Relaxed structures from a DFT study of interstitial Na in MoTe2 (P63/mmc)

They can include metastable forms and reference structures, such as a clean host or a free molecule. Learned potentials proposed many of the starting structures, and made any amorphous part.

A periodic cell (Mo18NaTe36, net moment 1 μB), relaxed in HSE06:
55
Lattice="10.6266 0 0 5.3133 9.2029 0 0 0 14.1809" pbc="T T T"
Te 5.316 1.035 1.862
Te 1.821 1.056 1.927
Te 8.809 1.055 1.928
Te 3.55 4.096 1.86
Te 7.082 4.095 1.856
Te 10.629 4.092 1.853
Te 5.314 7.11 1.93
Te 8.857 7.163 1.851
Te 12.4 7.163 1.851
Mo 10.625 2.059 3.649
Mo 8.852 5.114 3.626
Mo 12.396 5.114 3.626
Mo 7.099 8.174 3.649
Mo 10.624 8.179 3.625
Mo 3.565 2.064 3.65
Mo 7.059 2.067 3.651
Mo 5.314 5.083 3.651
Mo 14.148 8.173 3.651
Te 1.783 1.031 5.413
Te 5.314 1.016 5.415
Te 8.848 1.032 5.415
Te 3.534 4.102 5.419
Te 7.096 4.103 5.421
Te 10.627 4.102 5.405
Te 5.314 7.154 5.412
Te 8.867 7.157 5.407
Te 12.386 7.155 5.409
Te 3.583 2.074 8.735
Te 7.033 2.073 8.719
Te 10.624 2.007 8.819
Te 5.313 5.078 8.765
Te 8.837 5.091 8.757
Te 12.401 5.099 8.757
Te 7.096 8.166 8.777
Te 10.625 8.195 8.777
Te 14.171 8.182 8.793
Mo 1.92 1.048 10.526
Mo 8.695 1.087 10.528
Mo 3.545 4.084 10.55
Mo 10.621 4.136 10.52
Mo 5.334 7.074 10.528
Mo 8.885 7.122 10.522
Mo 12.371 7.13 10.521
Mo 5.321 1.068 10.55
Mo 7.077 4.064 10.551
Te 10.626 2.057 12.185
Te 7.141 8.138 12.238
Te 14.125 8.154 12.218
Te 5.312 5.088 12.334
Te 8.855 5.098 12.313
Te 12.384 5.107 12.311
Te 10.625 8.175 12.292
Te 3.568 2.066 12.362
Te 7.043 2.066 12.38
Na 10.625 0.002 14.143

A periodic cell (Mo18NaTe36, charge -1, net moment 2 μB), relaxed in DD-RSH-CAM:
55
Lattice="10.6266 0 0 5.3133 9.2029 0 0 0 14.1809" pbc="T T T"
Na 3.278 1.917 0.295
Te 10.647 4.145 1.83
Te 8.869 1.021 1.934
Te 7.134 4.109 1.922
Te 5.323 7.13 1.887
Te 8.892 7.161 1.866
Te 12.387 7.157 1.876
Te 5.384 1.008 1.952
Te 3.557 4.164 1.983
Te 1.592 0.925 2.123
Mo 3.549 2.033 3.683
Mo 7.094 2.057 3.693
Mo 10.539 2.244 3.718
Mo 5.352 5.125 3.695
Mo 8.942 5.147 3.664
Mo 12.351 5.133 3.684
Mo 7.128 8.006 3.719
Mo 14.145 8.103 3.668
Mo 10.631 8.17 3.683
Te 1.712 0.995 5.405
Te 8.862 0.992 5.433
Te 3.544 4.088 5.434
Te 7.148 4.116 5.434
Te 5.316 1.031 5.453
Te 10.637 4.177 5.533
Te 5.291 7.135 5.486
Te 8.914 7.137 5.5
Te 12.396 7.162 5.468
Te 7.147 2.094 8.646
Te 10.572 2.082 8.65
Te 3.553 2.023 8.744
Te 5.349 5.139 8.698
Te 12.366 5.132 8.701
Te 10.625 8.13 8.716
Te 7.098 8.157 8.728
Te 8.856 5.084 8.795
Te 14.165 8.202 8.822
Mo 1.579 1.033 10.444
Mo 5.542 0.99 10.432
Mo 3.547 4.226 10.438
Mo 8.858 1.139 10.521
Mo 10.676 4.042 10.521
Mo 7.043 4.052 10.523
Mo 5.36 7.135 10.522
Mo 8.867 7.137 10.527
Mo 12.357 7.123 10.525
Te 3.584 2.012 11.889
Te 14.165 8.2 12.238
Te 7.09 2.055 12.348
Te 5.296 5.11 12.303
Te 8.856 5.076 12.272
Te 12.413 5.097 12.303
Te 7.093 8.202 12.287
Te 10.63 8.181 12.298
Te 10.62 2.054 12.353
